Calculated properties

[PET-OMAD-S+D3(BJ) (machine-learned potential)] monoclinic benzene (C6H6), at 0.5 GPa: volume = 8.4 Å³/atom [expt.: C6H6 (P21/c) at ambient pressure: volume = 8.58 Å³/atom (296 K, diffraction)]